Formula	Space group	System	Method	Remark	Result	experiment
GaAl4P2Sb3	Cm	-	HSE03	-	calculated direct band gap 1.502 eV; orientationally averaged effective hole mass (harmonic average) 0.231 m_0	-
Al1 Ga1 S4 Sr1(101) surface	P4/nbm, #125	9.2 Å thick	PBEsol+D3(BJ)	-	calculated direct band gap 2.503 eV	-
Sr$_{2}$CeO$_{4}$ (distrontium cerium oxide)	Pbam, #55	(100)-oriented surface, 15.2 Å thick	r2SCAN+D3(BJ)	-	calculated direct band gap 2.479 eV	-
S3 Ta2(110) surface	P2$_{1}$/m, #11	11.4 Å thick	HSE06	doubtful: the gap is so narrow that the bands may be crossed or inverted	calculated direct band gap 0.152 eV	-
ordered PbS$_{0.5}$Te$_{0.5}$(11$\bar{2}$0) surface	R3m, #160	6.4 Å thick	HISS	-	calculated direct band gap 1.967 eV	-
Ag1 In1 Mg2 Se4(010) surface	Cm, #8	10.6 Å thick	HISS	-	calculated direct band gap 2.311 eV	-
Al1 N1 O2 Zn2	Cmc2$_{1}$, #36	-	r2SCAN+D3(BJ)-ATM	-	calculated direct band gap 2.325 eV	-
Pd1 Sr1 Te1(110) surface	I4$_{1}$md, #109	9.4 Å thick	SCAN+rVV10	-	calculated direct band gap 0.630 eV	-
Sn$_{2}$Se$_{3}$ (tin sesquiselenide)	Pnma, #62	(010)-oriented surface, 8.0 Å thick	HSE06	doubtful: the cells may differ in a second way, such as a distortion that only some of them made, so their differences needn't come from the stated change	calculated direct band gap 2.449 eV	-
RbHS	P21/m	(010) surface, 15.1 Å film	HSE06	-	calculated direct band gap 3.932 eV	-
Cu1 Ga1 O4 Sn2(100) surface	C2/m, #12	11.3 Å thick	HSE06	-	calculated direct band gap 2.407 eV	-
OsTlO3	R-3	(11-20) surface, 8.2 Å film	HISS	-	calculated direct band gap 0.305 eV	-
Sr$_{2}$P$_{2}$O$_{7}$ (distrontium diphosphate)	C2/m, #12	(110)-oriented surface, 5.7 Å thick	HSE06	-	calculated direct band gap 5.298 eV	-
SrTe (strontium monotelluride)	P6$_{3}$/mmc, #194	-	HISS+SOC	-	calculated direct band gap 2.926 eV	SrTe (Fm-3m): smallest direct gap 3.6 eV (optical spectroscopy)
ordered Al$_{0.5}$Ga$_{0.5}$N(11$\bar{2}$0) surface	P3m1, #156	6.3 Å thick	WC	-	calculated direct band gap 2.304 eV	-
CdAs2	P41212	(001) surface, 15.4 Å film	HISS	-	calculated direct band gap 2.179 eV	-